With HSE06, we obtain for the (101) facet of FeNaP [P4/nmm] (9.8 Å film) a calculated VBM–CBM gap of 0.00 eV.
Calculations on wolframite-type scandium tantalate with B1WC yield a calculated VBM–CBM gap of 5.56 eV.
With HSE06, we obtain for the (100) facet of Ga3V [I4/mmm] (7.4 Å film) a calculated VBM–CBM gap of 0.00 eV.
Calculations on PtTiS4 [I41md] with r²SCAN yield a calculated VBM–CBM gap of 0.00 eV.
With HSE06, we obtain for Au7Pd2 [P-31m] a calculated VBM–CBM gap of 0.00 eV.
Calculations on Ga4MgBa [P6/mmm] with SOGGA11 yield a calculated VBM–CBM gap of 0.00 eV.
Calculations on Co5IrSc6 [Cmmm] with HSE06 yield a calculated VBM–CBM gap of 0.00 eV.
As measured, In3Tm (Pm-3m) has a band gap of 0 eV (metallic, no gap). With HSE06, we obtain for In3Tm [Pm-3m] a calculated VBM–CBM gap of 0.00 eV.
With PBEsol, we obtain for the (101) surface of SrCa2Au3 [P4/mmm] (10.3 Å film) a calculated VBM–CBM gap of 0.00 eV.
Calculations on the (11-20) facet of PdBa2Se [R-3m] (4.6 Å film) with mBEEF yield a calculated VBM–CBM gap of 1.52 eV.
Calculations on a film, in (11-20) orientation, of Zr3O (about 11 Å thick, with Sn for the outermost Zr) with MVS yield a calculated VBM–CBM gap of 0.00 eV.
Calculations on HgZnBa4O6 [Cc] with vdW-DF2 yield a calculated VBM–CBM gap of 1.97 eV.
Calculations on the (110) facet of ordered Mg0.5Hg0.5S [Pmc21] (10.6 Å film) with PBEsol yield a calculated VBM–CBM gap of 1.62 eV.
Calculations on a (110) film of Zr2NbAg (about 7 Å thick) with HSE12s yield a calculated VBM–CBM gap of 0.00 eV.
With HSE06, we obtain for Pt2Pd2CoFe5 [Pmm2] a calculated VBM–CBM gap of 0.00 eV.
Calculations on CdHgZn2S4 [Cm] with HSE06 yield a calculated VBM–CBM gap of 1.83 eV.
Calculations on Ca3Ga2Ge4 [C2/m] with r2SCAN+SOC yield a calculated VBM–CBM gap of 0.00 eV.
With HSE06+D3, we obtain for V2Se5 [Pmmn] a calculated VBM–CBM gap of 1.03 eV.
With PBEsol, we obtain for the (100) facet of TiWHf2O8 [Cmm2] (10.0 Å film) a calculated VBM–CBM gap of 0.00 eV.
With HISS, we obtain for Hf4NO [P21/c] a calculated VBM–CBM gap of 0.00 eV.
Calculations on the (010) facet of Cd5S2Se2Te [Cm] (6.4 Å film) with HISS yield a calculated VBM–CBM gap of 2.79 eV.
With HSE06, we obtain for a film, in (100) orientation, of NiRu2Mo (about 8 Å thick ({11-20} on the underlying hexagonal axes)) a calculated VBM–CBM gap of 0.00 eV.
With PBEsol, we obtain for Pt5PdAg2 [Fmmm] (remark: doubtful: it relaxed to a cell whose proportions differ from the given one's by over 8%) a calculated VBM–CBM gap of 0.00 eV.
Calculations on the (11-20) facet of Al3Pd4Ti [R-3m] (6.5 Å film) with HSE12 yield a calculated VBM–CBM gap of 0.00 eV.